Calculated properties

B1 cadmium(II) oxide
functional: PBE
average volume per atom: 13.7 Å³/atom
experiment: volume = 12.95 Å³/atom (diffraction)

fluorite-type cobalt disilicide, ε_biax = +1.5% in the (001) plane
functional: PBE
average volume per atom: 13.0 Å³/atom
experiment: unstrained CoSi2 (Fm-3m): volume = 12.87 Å³/atom (diffraction)

MgCd₂Zn₂S₅ [#160], at p = 6 GPa
functional: WC
average volume per atom: 20.7 Å³/atom

Cs₂O₆IBr [#8], ε_biax = -3% in the (001) plane
functional: PBEsol
average volume per atom: 19.0 Å³/atom

Sc6AlInN8 [P2/m], -1% uniaxial strain along [010]
functional: PET-OMAD-S (machine-learned potential)
average volume per atom: 10.9 Å³/atom

ordered W₀.₅Mo₀.₅S₂ [#160], uniaxially strained by +1% along [11-20]
functional: GFN1-xTB (tight binding)
remark: doubtful: it relaxed to a cell whose proportions differ from the given one's by over 8%
average volume per atom: 17.3 Å³/atom

NiSnSe [P213]
functional: PET-MAD-S 1.6 (machine-learned potential)
average volume per atom: 18.5 Å³/atom

tetragonal BaFe2As2 [I4/mmm], +2.4% biaxial strain in the (001) plane
functional: PBEsol
average volume per atom: 19.3 Å³/atom
experiment: unstrained BaFe2As2 (I4/mmm): volume = 20.43 Å³/atom (293 K, diffraction)

Ti5Al2C3 [R-3m], -1% uniaxial strain along [1-100]
functional: CHGNet 0.3.0 (machine-learned potential)
average volume per atom: 13.1 Å³/atom

La₂GaYO₆ [#148]
functional: PBE
average volume per atom: 13.9 Å³/atom

indium(III) nitride [#194]
functional: LDA
average volume per atom: 12.8 Å³/atom
experiment: InN (P63mc): volume = 15.39 Å³/atom (diffraction)

MnFe₂Ni₃ [#123], ε_biax = +0.8% in the (001) plane
functional: LDA
average volume per atom: 10.2 Å³/atom